Computed values

## 2H-AgCoO2 (P63/mmc), Ge substituting for Co, 1 in 8
PBEsol results
length of lattice vector a: 2.856 Å
length of lattice vector c: 12.32 Å
⟨d_NN⟩ (dopant site, 6-fold coordination): 1.921 Å
relative variation of the volume per atom: 1.721 %

## In3GaSb4 (Cm)
PET-MAD-S 1.6 (machine-learned potential) results
remark: without LO-TO splitting
highest phonon wavenumber at q = 0 (without LO–TO splitting): 200 1/cm

## AuSn (Cmcm), neutral gold antisite on the tin site, biaxially strained by -1.5% in the (11-20) plane, supercell of 32 atoms, tin-rich
WC results
remark: doubtful: it includes the strain energy of another functional's geometry
defect formation enthalpy ΔH_f: 1.09 eV

## sulfur (Pbam)
PBE+D3(BJ) results
length of lattice vector a: 4.099 Å
cell parameter along the b axis: 8.066 Å
length of lattice vector c: 2.454 Å
D_calc: 2.624 g/cm³
avg. NN distance r_NN: 2.057 Å
mean nearest-neighbour (NN) separation for sulfur: 2.057 Å
lab value: S (rhombic α, Fddd): density 2.07 g/cm³ (293 K)

## MgScGaO4 (R3m), Au substituting for Mg, 1 in 4
PBE0 results
remark: doubtful
calculated width of the largest electronic gap close to E_F: 2.409 eV

## ScSbSeTe2 (R3m), 2D slab, number of layers: 1
HSE03 results
remark: doubtful
valence band maximum below the vacuum level: 5.34 eV

## Fe2NiGaN (P4/mmm)
LDA results
DOS near E_F (about ±0.4 eV): 0.958 states/eV per atom
spin polarization near the Fermi level: -26.95 %
largest atomic spin magnetic moment: 1.512 Bohr magnetons

## B1 potassium iodide(001) surface, slab thickness = 17.5 Å
PBE results
γ_surf: 0.08 J/m2
lab value: surface energy 0.139 J/m² ((001) face, extrapolated to 0 K, cleavage or contact angle)

## In8Te2Se5S (Pm), sheet, 2 layers
PBE+D3(BJ) results
remark: doubtful
CBM depth below vacuum: 4.53 eV

## MgPbSSe (Cm), under -1.6% of biaxial strain in the (11-20) plane
PBE results
length of lattice vector a: 6.878 Å
cell parameter along the b axis: 4.093 Å
length of lattice vector c: 7.041 Å

## InAl2BP4(11-20) surface (P3m1), slab thickness = 5.6 Å
r2SCAN results
avg. NN distance r_NN: 2.208 Å
geometric slab thickness excluding atomic radii: 4.670 Å
smallest interatomic separation: 1.892 Å

## GaB3P4 (P-43m)
MACE-MPA-0 (machine-learned potential) results
Vickers hardness predicted by an empirical model: 9.457 GPa
longitudinal wave velocity of the polycrystalline aggregate: 7.668 km s⁻¹
transverse elastic wave velocity in the polycrystal: 4.239 km s⁻¹
elastic Debye temperature θ_D: 591.1 K

## InGa2Al2As5 (R3m)
PBE results
remark: doubtful: the gap is so narrow that the bands may be inverted
m_h* (harmonic average over directions): 0.094 m_0

## cubic aluminum phosphide(110) surface, slab thickness = 5.8 Å
HSE06@PBE results
calculated E_g: 1.12 eV
lab value: bulk AlP (zincblende, F-43m): band gap 2.42 eV (300 K, indirect)

## Si2GeO6 (C2), neutral H interstitial, 36-atom cell, from the pure elements
PBE+D3(BJ) results
remark: doubtful: it includes the strain energy of another functional's geometry
defect formation enthalpy ΔH_f: 1.56 eV

## Sn3PbSe2Te2 (I4/mmm)
LDA results
remark: doubtful: the cell and its end members may not have kept one structure
energy of mixing ΔE_mix (reference states: Pb2SeTe and Sn2SeTe, both in space group P4/mmm): -2.449 meV atom⁻¹

## YScIn2N4 (Pmm2)
PBEsol results
ε_∞ (isotropic average): 9.335
directionally averaged long-wavelength refractive index: 3.055

## TaNbW2S8, sulfur-site chlorine (next to 1 Nb, 1 Ta and 1 W) in a sheet, substituted fraction x = 1/24
PBE results
length of lattice vector a: 6.545 Å
cell parameter along the b axis: 11.37 Å
vertical height h between the lowest and highest atoms: 3.224 Å
⟨d_NN⟩ (dopant site, 3-fold coordination): 2.529 Å
per-atom area change ΔA/A_0: -0.123 %

## Fe2PtNi3(110) surface (P4/mmm), slab thickness = 3.6 Å
PBEsol results
total magnetic moment per atom: 1.40 Bohr magnetons per atom

## HfSn2S6 (C2/m), 2D slab, number of layers: 1
PBE+D3(BJ) results
avg. NN distance r_NN: 2.563 Å
vertical height h between the lowest and highest atoms: 2.974 Å
length of lattice vector a: 3.642 Å
cell parameter along the b axis: 19.04 Å

## InVC2(11-20) surface (R3m), slab thickness = 8.5 Å
LDA results
CBM depth below vacuum: 4.28 eV

## lutetium (P6_3/mmc)
PBE results
volume: 29.2 A^3/atom
lab value: volume 29.69 Å³/atom (diffraction)

## scheelite hafnium germanate, neutral hafnium antisite on the germanium site, simulation box of 24 atoms
PBE results
calculated width of the largest electronic gap close to E_F: 4.229 eV
calculated ε(lowest unoccupied) − ε(highest occupied): 4.229 eV

## TlScS2 (P6_3/mmc), scandium-site mercury, (0001)-oriented, in-plane biaxial strain of +1%, 1 of 8 sites doped
LDA results
calculated width of the largest electronic gap close to E_F: 0.461 eV
calculated ε(lowest unoccupied) − ε(highest occupied): 0.000 eV
lab value: undoped TlScS2 (P63/mmc): band gap 1.51 eV (optical)

## ScGeSbTe4 (R3m), Bi substituting for Te (next to 3 Sc), 1 in 16
rev-vdW-DF2 results
remark: doubtful
DOS near E_F (about ±0.4 eV): 0.177 states/eV per atom

## PbZnO2 (P21/m), (010) surface, 9.2 Å film
MACE-MPA-0+D3(BJ) (machine-learned potential) results
remark: doubtful: the cells may differ in a second way, such as a distortion that only some of them made, so their differences needn't come from the stated change
γ_surf: 0.65 J/m2

## CoNiB2(100) surface (Pmn2_1), slab thickness = 4.5 Å
LDA results
remark: doubtful: it includes the strain energy of another functional's geometry
γ_surf: 3.41 J/m2

## HfCoNiSi2(010) surface (C2/m), slab thickness = 3.7 Å
r2SCAN results
work function: 4.63 eV

## Ga3AlP2As2 (Pm)
PET-OMAD-S (machine-learned potential) results
volume: 21.4 A^3/atom

## InGaAlAs3(11-20) surface (P3m1), slab thickness = 4.2 Å
PBE results
CBM depth below vacuum: 3.64 eV

## CoF2 (P42/mnm)
PBE results
length of lattice vector a: 4.736 Å
length of lattice vector c: 3.218 Å
lab value: a = 4.7, c = 3.19 Å (rutile)

## CaGa4O7 (C2/c), neutral missing gallium atom (site 2 of 2), simulation box of 24 atoms
PBE results
total spin moment per cell: 3 Bohr magnetons
largest atomic spin magnetic moment: 0.645 Bohr magnetons